Simulation summary

Q: What does DFT-PBE give for an ultrathin sheet of MoReS4 (Pmma) (1 layer thick) (remark: doubtful: it includes the strain energy of another functional's geometry)?
A: The ΔHf is -0.6 eV/atom.

Q: What does MACE-MPA-0+D3(BJ) (machine-learned potential) give for Bi2Br3I3 (Cm)?
A: The ΔHf is -0.9 eV/atom.

In experiments on NbCr2 (Fd-3m), the formation enthalpy is -5 kcal/mol, or -0.0723 eV/atom (298 K).
Q: What does MACE-MPA-0 (machine-learned potential) give for NbCr2 (P63/mmc)?
A: The ΔHf is 0.0 eV/atom.

Experimentally, CaLi2 (P63/mmc) has a formation enthalpy of -8.1 kJ/mol (by solution calorimetry).
Task: estimate the vdW-DF-cx result for C14 Laves phase CaLi2 (P63/mmc) (remark: doubtful: it includes the strain energy of another functional's geometry).
Answer: ΔHf 0.0 eV/atom

Task: estimate the SevenNet-l3i5 (machine-learned potential) result for Sc3AlIn2N6 (Pmm2).
Answer: ΔHf -1.0 eV/atom

Task: estimate the DFT-PBEsol result for Na3Ba3Bi2P (P-6).
Answer: ΔHf -0.8 eV/atom

Q: What does DFT (LDA) give for ordered NiGe0.5Si0.5 (P21) (remark: doubtful: it includes the strain energy of another functional's geometry)?
A: The ΔHf is -0.3 eV/atom.

Q: What does DFT-PBE give for CdHgZnS3 (Cm)?
A: The ΔHf is -0.5 eV/atom.

Q: What does DFT (LDA) give for CuAuSn (I4/mmm)?
A: The ΔHf is -0.1 eV/atom.

Q: What does DFT-PBE give for Na2CdSi (F-43m)?
A: The ΔHf is 0.0 eV/atom.

Task: estimate the LAK result for an ultrathin sheet of InSbSeTe2 (R3m) (1 layer thick) (remark: doubtful: it includes the strain energy of another functional's geometry).
Answer: ΔHf -0.2 eV/atom

Task: estimate the PET-OMAD-S+D3(BJ) (machine-learned potential) result for Hf3SeS5 (P31m).
Answer: ΔHf -1.6 eV/atom